Task: estimate the DFT (PBE) result for tetragonal SrSnSe2 (space group P4/mmm, no. 123).
Answer: cell volume per atom 29.7 Å3/atom

Q: What does r2SCAN meta-GGA give for tetragonal KBiV2O6 (space group P4mm, no. 99)?
A: The net magnetization is 0.00 μ_B/atom.

Task: estimate the SevenNet-0 (machine-learned potential) result for YSc2Ga2N5 (space group Immm) (remark: without LO-TO splitting).
Answer: highest phonon wavenumber at q = 0 (without LO–TO splitting) 667 cm^-1

Task: estimate the DFT (PBE) result for rhombohedral InGaCuO4 (space group R3m, no. 160) (uniaxial [11-20] strain of +1.5%, laterally clamped).
Answer: calculated electronic band gap 0.00 eV

Q: What does r2SCAN meta-GGA give for a sheet of HfS2 (-1.5% biaxial strain in its plane)?
A: The calculated electronic band gap is 1.49 eV.

Task: estimate the r²SCAN0 result for tetragonal Sc2AlN3 (space group I4/mmm, no. 139) (uniaxial [110] strain of +3%, laterally clamped).
Answer: calculated electronic band gap 2.43 eV

Q: What does DFT (PBEsol) give for AgCrS2 (space group C2/m) (+2.4% biaxial strain in the (001) plane, other dimensions held)?
A: The largest atomic spin magnetic moment is 2.650 μ_B, the strain energy Es is 15.26 meV/atom and the average in-plane normal stress (+ tensile, − compressive) is 5.481 GPa.
As measured, AgCrS2 (R3m) has an ordered moment of 2.66 μB (for Cr, at 1.5 K, by neutron diffraction, on a powder).

Q: What does CHGNet 0.3.0+D3(BJ) (machine-learned potential) give for monoclinic ordered MoTe0.5S1.5 (space group Cm, no. 8) (uniaxial [001] strain of +1%)?
A: The strain energy Es is 0.654 meV/atom and the σ_uniaxial (tensile > 0) is 1.102 GPa.

Task: estimate the DFT-LDA result for orthorhombic PtNiSi2 (space group Pmc2_1, no. 26) ((010) plane strained biaxially by +1%).
Answer: cell volume per atom 13.3 Å3/atom

Task: estimate the PBE+D3(BJ) result for rhombohedral VCl3 (space group R-3, no. 148) (external pressure of 6 GPa).
Answer: a 5.677 angstrom, lattice parameter c 15.98 angstrom, crystal density 3.514 g/cm³, mean distance to the closest neighbouring atom 2.329 angstrom, d_min(V–first shell) 2.329 angstrom and largest V–ligand distance in the first coordination shell 2.331 angstrom
In the lab, VCl3 (DO5, R-3) at ambient pressure shows a = 6.02, c = 17.38 Å. In the lab, VCl3 (R-3) at ambient pressure shows a density of 2.87 g/cm³ (X-ray density).

Q: What does revPBE give for rhombohedral Ti3MoCo8 (space group R3m, no. 160)?
A: The calculated electronic band gap is 0.00 eV.

Task: estimate the PET-OMAD-S (machine-learned potential) result for triclinic InAl2Sb3 (space group P1, no. 1) (uniaxial [001] strain of +4.5%).
Answer: cell volume per atom 31.4 Å3/atom

Task: estimate the MACE-MPA-0 (machine-learned potential) result for cubic VTiSi (space group F-43m, no. 216).
Answer: min. optical phonon freq. at Γ (imag. as negative) 205.3 cm^-1

Task: estimate the DFT (PBE) result for spinel ZnCr2S4 (spin-unpolarized).
Answer: cell volume per atom 16.7 Å3/atom
As measured, ZnCr2S4 (Fd-3m) has a volume of 17.72 Å³/atom (diffraction).

Q: What does DFT (PBEsol) give for orthorhombic ordered Hf0.5Zr0.5Ge (space group Cmmm, no. 65) (external pressure of 5 GPa)?
A: The density of states within about 0.2 eV of the Fermi energy is 0.407 states/eV per atom and the Fermi velocity averaged over the Fermi surface is 4.581 10⁵ m/s.

Task: estimate the PBE+U result for orthorhombic NaScVO4 (space group Pmc2_1, no. 26).
Answer: a 3.095 angstrom, lattice parameter b 10.88 angstrom and lattice parameter c 9.311 angstrom